## MgZn3O4 [Pmm2], -3% biaxial strain in the (001) plane
DFT-PBEsol results
remark: doubtful
ε(0): 8.6

## CuInS$_2$ [P6$_3$/mmc, No. 194]
DFT-PBEsol results
remark: doubtful
ε(0): 11.3
measured: CuInS2 (I-42d): static permittivity = 10.2 (4.2 K, exciton series in photoluminescence)

## AgHF$_2$ [R$\bar{3}$m, No. 166]
DFT-PBEsol results
ε(0): 7.2

## Zn$_2$SeS [P3m1, No. 156], +2% uniaxial strain along [11-20]
r2SCAN+D3(BJ)-ATM results
ε(0): 8.9

## MgZnPI [P3m1], at 8 GPa
DFT-PBEsol results
remark: doubtful
ε(0): 11.8

## Al2SeS [P-6m2], +1.5% biaxial strain in the (0001) plane
PBE+D3(BJ) results
ε(0): 8.3

## moissanite-6H (SiC), started as P63mc (form 2)
DFT-PBEsol results
ε(0): 10.6
measured: static permittivity = 10 (6H, 300 K)

## Sr2H3I [P-3m1], -1% uniaxial strain along [1-100]
DFT-PBE results
ε(0): 12.4

## Al$_3$P$_2$As [P3m1, No. 156]
PBEsol+D3(BJ)-ATM results
ε(0): 10.7

## AlPO4 [I-4], +2% biaxial strain in the (001) plane
DFT-PBEsol results
ε(0): 3.8
measured: unstrained AlPO4 (phase not stated): static permittivity = 3 (microwave dielectric ceramic)

## GaAl4P5 [I-4m2], -0.5% biaxial strain in the (001) plane
DFT-PBE results
ε(0): 10.9

## AlSb [F$\bar{4}$3m, No. 216], +1.2% biaxial strain in the (111) plane
DFT-PBEsol results
remark: doubtful
ε(0): 13.6
measured: unstrained AlSb (zincblende, F-43m): static permittivity = 11

## SnS [Pnma, No. 62], -1.6% biaxial strain in the (010) plane
DFT-PBEsol results
remark: doubtful
ε(0): 53.3
measured: unstrained SnS (orthorhombic, distorted NaCl, Pnma): static permittivity = 32

## Na$_2$MoO$_4$ [Fd$\bar{3}$m, No. 227], +2% biaxial strain in the (001) plane, other dimensions held
DFT-PBEsol results
ε(0): 7.3
measured: unstrained Na2MoO4 (Fd-3m): static permittivity = 4.1 (ceramic, microwave, 13.394 GHz)

## Rb$_2$PtF$_6$ [P$\bar{3}$m1, No. 164], +1.5% shear strain between [11-20] and [1-100]
DFT (r2SCAN) results
ε(0): 5.5

## InOBr [Pmmn], +4.5% uniaxial strain along [010], other dimensions held
PBE+D3(BJ) results
ε(0): 8.4

## WMoSe$_4$ [Pmma, No. 51], -0.5% biaxial strain in the (001) plane
PBE+D3(BJ) results
remark: doubtful
ε(0): 14.1

## zinc-blende GaP [F$\bar{4}$3m, No. 216]
DFT-PBEsol results
ε(0): 12.7
measured: static permittivity = 11.1 (zincblende, 300 K)

## TiO2 [Fd-3m], +2.4% biaxial strain in the (001) plane
DFT-PBEsol results
ε(0): 7.4
measured: unstrained TiO2 (phase not stated): static permittivity = 100 (typical value)

## orthorhombic BaTiO$_3$, -4.5% biaxial strain in the (010) plane
DFT-PBE results
ε(0): 37.1
measured: unstrained BaTiO3 (orthorhombic perovskite, Amm2): static permittivity = 800 (213 to 268 K, approximate, below 100 MHz)

## Na$_3$PS$_4$ [I$\bar{4}$3m, No. 217], +1.5% uniaxial strain along [111]
DFT-PBEsol results
ε(0): 10.7

## GeSiO$_4$ [Cmmm, No. 65], +2.4% uniaxial strain along [100]
DFT (r2SCAN) results
ε(0): 12.8

## rock-salt CaS
revPBE+D3(BJ) results
ε(0): 10.9
measured: static permittivity = 9.3

## GaAl3N4 [Pm]
DFT (r2SCAN) results
ε(0): 8.5